DFT results

Compound & Space group & Case & Functional & Remark & Result & measured \\
\hline
SrAl$_{2}$O$_{4}$ & Pnma & at 10 gigapascals & vdW-DF3-opt1 & - & theoretical direct band gap 4.612 eV & SrAl2O4 (P21) at ambient pressure: band gap = 6.5 eV \\
NbMoPd & P4/nmm & - & r²SCAN & - & E$_{f}$ -0.21 eV atom⁻¹ & - \\
ReCoGe & P63/mmc & - & r²SCAN & - & average volume per atom 12.8 Å³/atom & - \\
CsHg$_{2}$ & Imma & - & PBEsol & - & average volume per atom 35.3 Å³/atom & - \\
Mg$_{2}$PtSn & P4/mmm & - & PBEsol & - & ρλ along the c-axis 11.91 10⁻¹⁶ Ω m² & - \\
ZrWN$_{2}$ & P$\bar{6}$ & - & WC & - & mean density of states in a window of roughly ±0.4 eV centred on E$_{F}$ 0.173 states/eV per atom & - \\
CoAlF5 & Immm & - & PBEsol & - & lowest zone-center optical phonon frequency (negative if imaginary) 38.70 1/cm & - \\
LaHf3 & P-6m2 & - & PBEsol & - & mean density of states in a window of roughly ±0.2 eV centred on E$_{F}$ 1.055 states/eV per atom; average Fermi velocity 2.671 10⁵ m/s; ħω_p (directional average) 3.580 eV; in-plane Drude plasma frequency 3.945 eV; ħω_p,c 2.706 eV; bulk resistivity × MFP, directional mean 15.02 10⁻¹⁶ Ω m² & - \\
Lu$_{2}$InSn$_{3}$O$_{6}$ & C2/m & - & PBEsol & - & lowest zone-center optical phonon frequency (negative if imaginary) 47.20 1/cm & - \\
Ba$_{2}$In$_{3}$Sn & Cm & - & HSE06 & - & mean density of states in a window of roughly ±0.2 eV centred on E$_{F}$ 0.363 states/eV per atom & - \\
TiNbW₂N₄ & Amm2 & - & PET-OMAD-S (machine-learned potential) & without LO-TO splitting & maximum zone-center phonon frequency (no LO-TO splitting) 623 1/cm & - \\
CBrN & Pmmn & at 2 gigapascals & r²SCAN+D3(BJ) & without LO-TO splitting & maximum zone-center phonon frequency (no LO-TO splitting) 2250 1/cm & CBrN (Pmmn) at ambient pressure: highest zone-centre phonon = 2190 cm⁻¹ (polycrystal, 78 K, Raman) \\
CaMg$_{2}$NSb & P4/mmm & - & PBEsol & without LO-TO splitting & maximum zone-center phonon frequency (no LO-TO splitting) 407 1/cm & - \\
LaSnN$_{2}$I & P2$_{1}$/m & at 2 gigapascals & HSE06 & - & theoretical band-gap energy 1.84 eV & - \\
CaScSeS & R3m & - & PET-MAD-S 1.6 (machine-learned potential) & - & average volume per atom 21.4 Å³/atom & - \\
Zr$_{3}$Se$_{4}$TeS & Cm & - & r²SCAN+rVV10 & - & mass per unit volume 5.240 g cm⁻³; average nearest-neighbour interatomic distance 2.654 angstrom; unit-cell parameter a 6.587 angstrom; b-axis length 11.41 angstrom; c-axis lattice parameter 6.319 angstrom; conventional-cell β 91.11 deg & - \\